| formula | space group | case | lab value | theory | calculated band gap [eV] |
|---|---|---|---|---|---|
| Mg$_2$HgSe$_3$ | Cc, no. 9 | - | - | HSE06 hybrid DFT | 2.19 |
| CuIn4 | P4/nbm | (001) surface, 11.5 Å film | - | HSE06 hybrid DFT | 0.00 |
| WRh3 | Pmmn | (100) surface, 8.6 Å film | - | HSE06 hybrid DFT | 0.00 |
| LaYTe2O2 | Aea2 | - | - | SCAN+rVV10 | 0.00 |
| ZrAgAl(110) surface | I4mm, no. 107 | 10.7 Å thick film | - | DFT-LDA | 0.00 |
| YAlN$_2$ | P4/mmm, no. 123 | - | - | HSE06 hybrid DFT | 1.55 |
| Cs2IrClBr5 | I4mm | - | - | DFT (PBEsol) | 0.00 |
| cubic Ba$_2$CaWO$_6$(110) surface | - | 5.9 Å thick film | bulk Ba2CaWO6 (I4/m): band gap 3.6 eV (powder, diffuse reflectance) | r2SCAN meta-GGA | 3.15 |
| ZrNiCuSi2 | I-4m2 | - | - | HISS+SOC | 0.00 |
| Mn$_2$Ga$_2$Si | - | thin (0001)-oriented layer, roughly 10 angstroms thick, using the ordered phase's crystallographic axes, outermost gallium atoms replaced by indium | - | HSEsol | 0.00 |
| Ti$_2$CSb(11$\bar{2}$0) surface | R$\bar{3}$m, no. 166 | 9.6 Å thick film | - | HISS | 0.00 |
| Pd$_3$Te | - | thin (110)-oriented layer, roughly 14 Å in thickness, outermost Pd sites occupied by Pt | - | r2SCAN meta-GGA | 0.00 |